DFT results

RbSn2Br5 (I4/mcm); HSEsol; computed direct band gap 3.21 eV; vs lab value: band gap = 3.08 eV (powder, diffuse reflectance)
pyrite-type NiS2 (Pa-3), on the r2SCAN structure; B3LYP; computed direct band gap 2.44 eV
orthorhombic GeS (Pnma), cell and ions relaxed in r2SCAN+rVV10; an optimally tuned hybrid with spin-orbit coupling; computed direct band gap 1.72 eV; vs lab value: smallest direct gap = 1.6 eV (single crystal, room-temperature absorption)
gamma-CsPbI3; r²SCAN+D4; computed direct band gap 2.09 eV
Er-211 (BaEr2CuO5); HSE06 (remark: 4f levels left out); computed direct band gap 3.77 eV
Tl3TaS4 (I-43m), cell and ions relaxed in r2SCAN+rVV10; DD-RSH-CAM with spin-orbit coupling; computed direct band gap 3.25 eV; vs lab value: band gap = 2.6 eV
Hg7InS6Cl5 (P-1); LAK; computed direct band gap 1.86 eV
AsSeI (P2_1/c), cell and ions relaxed in r2SCAN+rVV10; DD-RSH-CAM with spin-orbit coupling; computed direct band gap 2.20 eV
Ce3Ga3Ge2O10S3 (P-62c), structure relaxed at the r²SCAN level; HSE06; computed direct band gap 3.17 eV
rock-salt AgCl, structure relaxed at the r²SCAN level; LAK; computed direct band gap 3.94 eV; vs lab value: smallest direct gap = 5.1 eV (roughly, at an unstated temperature, from the absorption edge)
SrSeO4 (P21/c), on the r2SCAN structure; DD-r²SCANH with spin-orbit coupling; computed direct band gap 8.18 eV
OsSb2 (Pnnm); r²SCANh; computed direct band gap 1.48 eV
LiBO2 (P21/c); B3LYP; computed direct band gap 7.33 eV; vs lab value: optical gap = 7.56 eV (vacuum-UV transmission cutoff)
paraelectric SbSI (Pnma); HSE06; computed direct band gap 2.51 eV; vs lab value: smallest direct gap = 1.88 eV (paraelectric, along c, 298 K, E parallel to c, absorption edge)
CaTaO2N (Pmc2_1), structure relaxed at the r²SCAN level; G0W0@r²SCAN; computed direct band gap 3.02 eV; vs lab value: CaTaO2N (perovskite, Pnma): band gap = 2.4 eV
CrCl2 (Pnnm); HSE06+D3 (remark: D3 may have made this false); computed direct band gap 3.52 eV
Tl2SnS3 (C2/m), cell and ions relaxed in r2SCAN+rVV10; G0W0@HSE06; computed direct band gap 2.02 eV; vs lab value: band gap = 1.44 eV (monoclinic)
CuSCN (Pbca), structure relaxed at the r²SCAN level; HSE06 with spin-orbit coupling; computed direct band gap 3.75 eV; vs lab value: CuSCN (rhombohedral beta-CuSCN, R3m): smallest direct gap = 3.84 eV (film, UV-vis absorption)
EuZn2P2 (P-3m1); r²SCAN0; computed direct band gap 2.32 eV
inverse spinel NiFe2O4 (Imma); HSE06; computed direct band gap 3.13 eV
CdSc2S4 thiospinel, structure relaxed at the r²SCAN level; HISS; computed direct band gap 2.50 eV; vs lab value: band gap = 2.3 eV (spinel)
Pb7Bi4Se13 (C2/m); r²SCAN+rVV10; computed direct band gap 0.77 eV; vs lab value: band gap = 0.29 eV (monoclinic)
half-Heusler HfPtSn; SCAN; computed direct band gap 2.19 eV
chalcopyrite ZnGeAs2 (I-42d), structure relaxed at the r²SCAN level; G0W0@r²SCAN; computed direct band gap 1.02 eV; vs lab value: band gap = 1.16 eV (chalcopyrite)